Compound; Space group; System; Theory; Remark; Result; experimental value
ordered BaGeAs0.5P1.5; C2; [001] axis strained uniaxially by -0.8%; DFT-HSE06; -; "length of lattice vector a 10.75 Å; unit-cell edge length b 7.237 Å; unit-cell parameter c 7.215 Å; ρ_calc 4.621 g/cm^3; average nearest-neighbor distance ⟨d_NN⟩ 2.558 Å; min. P–1NN distance 2.316 Å"; -
Cs2RuCl5Br; I4mm; -; DFT-r2SCAN; -; "length of lattice vector a 7.363 Å; unit-cell parameter c 10.28 Å; ρ_calc 3.721 g/cm^3; average nearest-neighbor distance ⟨d_NN⟩ 2.654 Å; min. Cl–1NN distance 2.339 Å; first-shell Cl bond distance (max.) 2.360 Å"; -
CsCl-type TiRu; -; [111] axis strained uniaxially by -0.5%; DFT-r2SCAN; -; "length of lattice vector a 3.068 Å; ρ_calc 8.565 g/cm^3; average nearest-neighbor distance ⟨d_NN⟩ 2.645 Å; min. Ru–1NN distance 2.645 Å; first-shell Ru bond distance (max.) 2.661 Å; average transverse strain 0.166 %"; unstrained TiRu (Pm-3m): a = 3.06 Å
BaSbO3; C2/m; [001] axis strained uniaxially by +0.75%; DFT-HSE06; -; "length of lattice vector a 10.37 Å; unit-cell edge length b 5.963 Å; unit-cell parameter c 6.046 Å; ρ_calc 6.708 g/cm^3; average nearest-neighbor distance ⟨d_NN⟩ 2.187 Å; min. Sb–1NN distance 2.005 Å"; -
UPdSb2; P4/nmm; biaxially strained by +2% in the (001) plane; DFT-PBEsol; -; "length of lattice vector a 4.390 Å; unit-cell parameter c 9.235 Å; ρ_calc 10.97 g/cm^3; average nearest-neighbor distance ⟨d_NN⟩ 2.937 Å; min. Sb–1NN distance 2.754 Å; first-shell Sb bond distance (max.) 3.237 Å"; -
Au2CuIn4; C2/m; at 1 GPa; DFT-r2SCAN; doubtful; length of lattice vector a 12.54 Å; -
Ba3In2O6; I4/mmm; -; DFT-r2SCAN; -; "length of lattice vector a 4.207 Å; unit-cell parameter c 21.65 Å; ρ_calc 6.392 g/cm^3; average nearest-neighbor distance ⟨d_NN⟩ 2.255 Å"; a = 4.192, c = 21.689 Å (diffraction)
Lu2NBi; P4/nmm; -; DFT-r2SCAN; -; "length of lattice vector a 4.431 Å; unit-cell parameter c 8.883 Å; ρ_calc 10.91 g/cm^3; average nearest-neighbor distance ⟨d_NN⟩ 2.441 Å"; -
PbCo2F6; P-31m; -; DFT-r2SCAN; -; "length of lattice vector a 5.376 Å; unit-cell parameter c 5.214 Å; ρ_calc 5.586 g/cm^3; average nearest-neighbor distance ⟨d_NN⟩ 2.085 Å"; -
VTiTaGe3; Imm2; -; DFT-r2SCAN; -; "length of lattice vector a 3.640 Å; unit-cell edge length b 5.149 Å; unit-cell parameter c 10.85 Å; ρ_calc 8.129 g/cm^3; average nearest-neighbor distance ⟨d_NN⟩ 2.539 Å; min. Ge–1NN distance 2.490 Å"; -
Ag5Se2Cl; C2/m; +2.4% biaxial strain in the (001) plane; DFT-HSE06; -; "length of lattice vector a 7.197 Å; unit-cell edge length b 7.338 Å; unit-cell parameter c 7.914 Å; ρ_calc 6.594 g/cm^3; average nearest-neighbor distance ⟨d_NN⟩ 2.627 Å; min. Ag–1NN distance 2.515 Å"; -
Nb3MoAl4; Fmm2; -; DFT-PBEsol; -; "length of lattice vector a 6.721 Å; unit-cell edge length b 6.729 Å; unit-cell parameter c 11.65 Å; ρ_calc 6.083 g/cm^3; average nearest-neighbor distance ⟨d_NN⟩ 2.731 Å"; -
Pt2In3; P-3m1; [0001] axis strained uniaxially by -1.5%; DFT-r2SCAN; -; "length of lattice vector a 4.595 Å; unit-cell parameter c 5.501 Å; ρ_calc 12.12 g/cm^3; average nearest-neighbor distance ⟨d_NN⟩ 2.716 Å; min. Pt–1NN distance 2.695 Å; first-shell Pt bond distance (max.) 3.190 Å"; unstrained Pt2In3 (D5_13, P-3m1): a = 4.53, c = 5.51 Å
Gd2MoO2; I4/mmm; -; DFT-PBEsol; -; "length of lattice vector a 3.887 Å; unit-cell parameter c 12.58 Å; ρ_calc 7.730 g/cm^3; average nearest-neighbor distance ⟨d_NN⟩ 2.481 Å; min. O–1NN distance 2.250 Å; first-shell O bond distance (max.) 2.250 Å"; -
Ta4MoRuC2N4; Cm; biaxially strained by +1.5% in the (001) plane; DFT-r2SCAN; -; "length of lattice vector a 10.38 Å; unit-cell edge length b 5.900 Å"; -
C18H14N2S4; P21/c; biaxially strained by +0.5% in the (100) plane; r²SCAN+D3(BJ); -; "length of lattice vector a 8.411 Å; unit-cell edge length b 12.87 Å; unit-cell parameter c 7.968 Å; ρ_calc 1.529 g/cm^3; average nearest-neighbor distance ⟨d_NN⟩ 1.250 Å; min. S–1NN distance 1.720 Å"; C18H14N2S4 (P21/c): a = 8.506, b = 13.054, c = 7.966 Å (295 K, X-ray diffraction, on the paper's own axes)
InBi4Se7; P-3m1; -; r²SCAN+rVV10; -; "length of lattice vector a 4.150 Å; unit-cell parameter c 22.81 Å; ρ_calc 7.339 g/cm^3; average nearest-neighbor distance ⟨d_NN⟩ 2.878 Å"; -
AgSbS; Pnma; -; DFT-r2SCAN; -; "length of lattice vector a 12.46 Å; unit-cell edge length b 4.233 Å; unit-cell parameter c 6.167 Å; ρ_calc 5.347 g/cm^3; average nearest-neighbor distance ⟨d_NN⟩ 2.473 Å"; -
K2Pd2CoS4; Fmmm; spins ferromagnetic; DFT-PBEsol; -; "length of lattice vector a 6.229 Å; unit-cell edge length b 9.791 Å; unit-cell parameter c 13.05 Å; ρ_calc 3.991 g/cm^3; average nearest-neighbor distance ⟨d_NN⟩ 2.481 Å"; -
HfNb2P; Cmcm; +4.5% biaxial strain in the (001) plane; DFT-r2SCAN; -; "length of lattice vector a 3.662 Å; unit-cell edge length b 10.34 Å; unit-cell parameter c 7.758 Å; ρ_calc 8.940 g/cm^3; average nearest-neighbor distance ⟨d_NN⟩ 2.643 Å; min. Nb–1NN distance 2.570 Å"; -
PdNi2; P-3m1; +0.75% biaxial strain in the (0001) plane; DFT-PBEsol; -; "length of lattice vector a 2.617 Å; unit-cell parameter c 6.124 Å; ρ_calc 10.23 g/cm^3; average nearest-neighbor distance ⟨d_NN⟩ 2.477 Å; min. Ni–1NN distance 2.413 Å; first-shell Ni bond distance (max.) 2.617 Å"; -
C4H21NO6; P21/m; -; r²SCAN+D3(BJ); doubtful: two programs disagree under rVV10; "length of lattice vector a 7.457 Å; unit-cell edge length b 7.899 Å; unit-cell parameter c 8.490 Å"; a = 7.861, b = 8.145, c = 8.684 Å (single crystal, 190 K, single-crystal X-ray diffraction, on the paper's own axes)
NiPtCu6; P4/mmm; -; DFT-r2SCAN; -; "length of lattice vector a 5.142 Å; unit-cell parameter c 3.599 Å; ρ_calc 11.09 g/cm^3; average nearest-neighbor distance ⟨d_NN⟩ 2.519 Å"; -
V3CrC4; P4/mmm; -; DFT-r2SCAN; -; "length of lattice vector a 2.915 Å; unit-cell parameter c 8.241 Å; ρ_calc 5.997 g/cm^3; average nearest-neighbor distance ⟨d_NN⟩ 2.046 Å"; -